Calculated properties

r2SCAN0 gives ClF$_{2}$K (C2/m, No. 12) a calculated band gap of 6.4 eV. TM predicts that Ta2CuCS2 (P3m1) has a calculated band gap of 0.0 eV. DD-RSH-CAM gives F$_{6}$MgZn$_{2}$ (P-31m, No. 162) (at 12 GPa) a calculated band gap of 12.1 eV. r²SCAN predicts that Na2MgZrSe4 (P2/m) (-0.5% biaxial strain in the (010) plane) has a calculated band gap of 1.0 eV. HSE06 gives baddeleyite-type NNbO a calculated band gap of 2.8 eV. Experimentally, NNbO (P21/c) has a band gap of 2.1 eV (film). r²SCAN predicts that wurtzite AsGa (+3% biaxial strain in the (11-20) plane) has a calculated band gap of 0.4 eV. Measurements on AsGa (phase not stated) find a band gap of 1.43 eV (low-temperature grown). HSE06 predicts that ZnSe (R3m) (-1% biaxial strain in the (0001) plane) has a calculated band gap of 2.4 eV. Experimentally, unstrained ZnSe (F-43m) has a band gap of 2.69 eV. HSE06 predicts that Ag$_{2}$HgSSiTe$_{3}$ (Cm, No. 8) has a calculated band gap of 1.1 eV.